First-principles data

Crystal	Space group	Case	Theory	Remark	Result	observed
copper indium selenide	Cmmm	-	r2SCAN+rVV10	-	calculated energy gap 0.00 eV	CuInSe2 (chalcopyrite, I-42d): band gap = 1.04 eV
cubic CaSiO3 perovskite	Pm-3m	-	r2SCAN	-	modulus of elasticity in shear 171 GPa; elastic modulus (E) 416 GPa	-
Ba4F24InK3Li4Zn4	P-43m	-	r2SCAN	-	calculated energy gap 5.08 eV	-
Ni4ScSi	Cmmm	(021) surface plane, ISPIN = 1	r2SCAN	-	surface energy 2.29 J m⁻²	-
As2Ba8Se5	I4/mmm	-	HSE06+D3	-	calculated energy gap 0.00 eV	-
LiN3O4·2H2O	C2/c	-	r2SCAN+rVV10	-	compression modulus 24 GPa	-
FeNa4S4	P-42_1c	-	r2SCAN+rVV10	-	atomic volume 21.6 Å³/atom	-
Ag15B8CuGa8O32	C2	-	r2SCANh	-	calculated energy gap 1.03 eV	-
BrFSi2Sr5	I4/mcm	-	r2SCAN	-	total magnetic moment per atom 0.00 μB per atom	-
SrLaAlO4	I4mm	-	r2SCAN	-	compression modulus 161 GPa	-
RbCuTe	P4/nmm	-	r2SCAN+rVV10	-	atomic volume 28.7 Å³/atom	-
Al11In3O18	R32	-	HSE06	-	calculated smallest valence-to-conduction band separation at the same k-point 1.16 eV	-
WC-type molybdenum monophosphide	-	(30-31) surface plane	r2SCAN	-	surface energy 2.29 J m⁻²	-
Ca3Li3Mg17Pr3Zn3	R3m	-	r2SCAN	4f moments left out; the magnetic order is undecided	total magnetic moment per atom 0.01 μB per atom	-
Tl3InTiGeO10	Pmn21	-	HSE06	-	total magnetic moment per atom 0.00 μB per atom	-
Bi2CoIrSe2	P21	(102) surface	r2SCAN	on (102), nearest to Ir	energy barrier for dissociating gaseous H2 on the surface (r²SCAN) 0.02 eV	-
C3MoZr2	P6_3/mmc	(10-10) surface plane	r2SCAN	-	surface energy 2.54 J m⁻²	-
C16Hf15Mo	P6_3/mmc	-	r2SCAN	-	modulus of elasticity in shear 197 GPa; elastic modulus (E) 469 GPa	-
Co15Ge4Si26	C2/m	(001) surface plane, ISPIN = 1	r2SCAN	-	surface energy 1.10 J m⁻²	-
B3 beryllium selenide	-	-	HSE06	-	formation enthalpy -0.94 eV/atom	-
BiCu2S2SbSe2	Pmn2_1	(001) surface plane	r2SCAN+D4	-	surface energy 0.42 J m⁻²	-
TeO2	P21/c	-	HSE06	-	calculated smallest valence-to-conduction band separation at the same k-point 3.93 eV	TeO2 (alpha-TeO2 (paratellurite), P41212): smallest direct gap = 3.79 eV (powder, diffuse reflectance spectroscopy)
chalcopyrite cadmium tin diphosphide	I-42d	-	r2SCAN+rVV10	-	calculated energy gap 0.81 eV	band gap = 1.17 eV (chalcopyrite, 298 K, direct)
N2SiSr	P2_1/c	Na substituting for Sr (Na_Sr)	the study of a defect (r2SCAN, against HSE06's band edges, with one trapped carrier's self-interaction removed)	-	E_form (mid-gap Fermi level, growth conditions favoring the defect) 0.28 eV	-
Cu2Mg9Te24Zn14	Pm	-	DD-r2SCANH with spin-orbit coupling	-	calculated energy gap 2.14 eV	-
As4Mg11Se5	R-3m	-	r2SCAN	-	ρ 3.80 g/cm^3; energy relative to competing phases 66 meV per atom; crystal binding energy relative to isolated atoms 3.21 eV/atom	-
Cd3HgNb4O14	C2	-	r2SCAN	-	compression modulus 133 GPa	-
AsCsS6	Pmn2_1	-	r2SCAN+rVV10	-	energy relative to competing phases 31 meV per atom	-
Ba8Mo8O33	P1	-	DD-r2SCANH with spin-orbit coupling	-	energy by which the lowest direct gap exceeds the band gap with the DD-r2SCANH functional 0.08 eV	-
Cu3Al5As2Se6	I213	-	HSE06	-	calculated smallest valence-to-conduction band separation at the same k-point 2.38 eV	-
Co6GeSi	P-3m1	-	r2SCAN	-	ρ 8.58 g/cm^3; energy relative to competing phases 104 meV per atom; crystal binding energy relative to isolated atoms 4.66 eV/atom; DOS at the Fermi level 0.72 per eV per atom	-
Cd15Ge8P32PbSi8	P-4	-	r2SCANh	-	formation enthalpy -0.21 eV/atom	-